Simulation summary

Crystal  Symmetry  System  observed  Method  Calculated VBM–CBM gap [eV]
PbMg2I6  P-3m1, #164  -  -  HSE06+D3  3.0
SrCd2I6  P-3m1  -  -  HSE06+D3  3.4
Li2ZnO2  Cc, #9  -  -  hybrid DFT (HSE06)  4.3
MgMoF6  R-3, #148  -  -  r2SCAN+U  1.9
SrCrSiS4  I-4, #82  -  -  r2SCAN+rVV10  1.4
Nb2W13Pd3In2  P4/mmm, #123  nonmagnetic calculation  -  DFT (r2SCAN)  0.0
HfSiS3  P21/m  -  -  hybrid DFT (HSE06)  0.0
UHfTa2C4  R-3m, #166  -  -  DFT (r2SCAN)  0.0
Sr2LaBiO6  P2_1/c, #14  -  -  DFT (r2SCAN)  2.5
BaOs2O6  P-31m, #162  nonmagnetic calculation  -  DFT (r2SCAN)  0.0
Hg2P2Se6  C2/c, #15  -  -  HSE06+D3  1.9
Cs3Rb3Au2(N3)4  P2/m, #10  -  -  hybrid DFT (HSE06)  0.9
Na3CuF4  C2  -  -  hybrid DFT (HSE06)  3.2
CaSnSiO5  P-1  -  -  hybrid DFT (HSE06)  5.3
BaSrFe2O6  R-3m, #166  -  -  PBE+U  0.0
La3V4O12  Pmmm, #47  -  -  DFT-PBE  0.0
vacancy-ordered double perovskite Cs2PtBr6  Fm-3m  -  optical gap = 1.88 eV (powder)  hybrid DFT (HSE06)  2.2
CuGe4P3  R3m, #160  -  -  DFT-PBE  0.0
ZrPdIn  P-62c  -  -  DFT-PBE  0.0
MgNiPtO4  Imma  -  -  hybrid DFT (HSE06)  3.8
YAgTe2  R-3m, #166  -  -  hybrid DFT (HSE06)  1.5
Ba3CaAu2Bi2  P4_2/mcm, #132  -  -  hybrid DFT (HSE06)  0.7
Zr3Ru4SnTe2  P3m1  -  -  DFT (r2SCAN)  0.8
HgB2S4  P21/c  -  -  hybrid DFT (HSE06)  3.0
Ba2Ga3Si  P-6m2  -  -  DFT (r2SCAN)  0.0
2H-aluminium phosphide  -  -  AlP (F-43m): band gap = 2.42 eV (298 K)  hybrid DFT (HSE06)  2.7
Ni3UO6  I4/mmm, #139  -  -  r2SCAN+U  0.6
CsLuBr4  I4_1/a, #88  -  -  DFT-PBE  4.5
Hf3Ni3Sb4  I-43d, #220  -  -  r2SCAN+rVV10  0.7
BeS2O7  P-421m  -  -  hybrid DFT (HSE06)  8.0
K3Cu3As2  R-3m, #166  -  -  hybrid DFT (HSE06)  2.1
CsGdGeS4  P2_1, #4  -  -  r2SCAN+rVV10  2.8